compound	space group	system	theory	remark	top optical phonon [cm-1]	observed
ZnCdO2	P4/mmm	+2.4% uniaxial strain along [001]	hybrid DFT (HSE06)	without LO-TO splitting	442	-
N5Ta3TiV	No. 156	-	DFT (PBEsol)	without LO-TO splitting	645	-
AsGaO3	No. 160	-	DFT (PBEsol)	without LO-TO splitting	744	-
HfO4Zn2	No. 12	-	DFT (r2SCAN)	without LO-TO splitting	737	-
BeCdO2	I-42d	at 6 GPa	DFT (PBEsol)	without LO-TO splitting	747	-
high-pressure delta-O5V2	-	ε_biax = +3% in the (010) plane	DFT (r2SCAN)	without LO-TO splitting	958	unstrained O5V2 (layered O5V2 (PDF 41-1426), Pmmn): highest zone-centre phonon = 996 cm⁻¹ (powder, operando Raman spectroscopy)
O7Sc2SnTi	No. 8	-	MACE-MPA-0 (machine-learned potential)	without LO-TO splitting	861	-
Mg2ZnZr2	No. 139	-	DFT (PBEsol)	without LO-TO splitting	259	-
Cu5Sb	C2/m	-	DFT (r2SCAN)	without LO-TO splitting	222	-
chalcopyrite AgInSe2	-	ε_biax = +1.5% in the (110) plane	PET-OMat-S (machine-learned potential)	without LO-TO splitting	187	unstrained AgInSe2 (I-42d): highest zone-centre phonon = 219 cm⁻¹ (single crystal, polarised far-infrared reflectivity at room temperature)
Y2S3	P-3m1	-	HSE12	without LO-TO splitting	312	-
LiPd2Y6Zn3	No. 107	-	DFT (PBEsol)	without LO-TO splitting	338	-
F6InNa2Tl	No. 146	+1.5% shear, axes [0001] and [11-20]	DFT (PBEsol)	without LO-TO splitting	456	-
Sr3Ga2Se6	I4/mmm	-	DFT (PBEsol)	without LO-TO splitting	282	-
BrCsI2K2	No. 71	-	DFT (r2SCAN)	without LO-TO splitting	109	-
NbGe2	I4/mmm	on the lattice of WGe2	PET-OMAD-S (machine-learned potential)	without LO-TO splitting	235	-
Li4Na2PSb	No. 25	-	DFT (PBEsol)	without LO-TO splitting	450	-
KLiPdCl6	P312	-	DFT (r2SCAN)	without LO-TO splitting	346	-
Cs2SiP2	Ibam	-	DFT (PBEsol)	without LO-TO splitting	471	-
AgBiS2	No. 115	-	DFT (PBEsol)	without LO-TO splitting	236	-
AlHPRb	No. 186	ε_biax = +3% in the (0001) plane	DFT (r2SCAN)	without LO-TO splitting	1702	-
Co3PdC	Pm-3m	-	DFT (PBEsol)	without LO-TO splitting	573	-
CuHfPt2	No. 139	-	SevenNet-0 (machine-learned potential)	without LO-TO splitting	143	-
hexagonal BMg3N3	-	-	PET-MAD-S 1.6 (machine-learned potential)	without LO-TO splitting	1791	-
cubic antiperovskite Ca3GeO	-	under 4 GPa pressure	MACE-MPA-0 (machine-learned potential)	without LO-TO splitting	365	-
AgCd2Sc	No. 225	-	HSE03	without LO-TO splitting	206	-
TiTaWAl	F-43m	-	PET-OMAD-S (machine-learned potential)	without LO-TO splitting	328	-
BiCl6InK2	No. 146	-	DFT (r2SCAN)	without LO-TO splitting	242	-
Co5Ru	No. 189	-	PET-OMat-S (machine-learned potential)	without LO-TO splitting	263	-
Ni5Ta	No. 65	-	EAM (force field)	without LO-TO splitting	302	-
Sn6STe5	P-3m1	at 3 GPa	PET-OMat-S (machine-learned potential)	without LO-TO splitting	194	-
Na2H2I3Br	Fmm2	-	DFT (PBEsol)	without LO-TO splitting	1059	-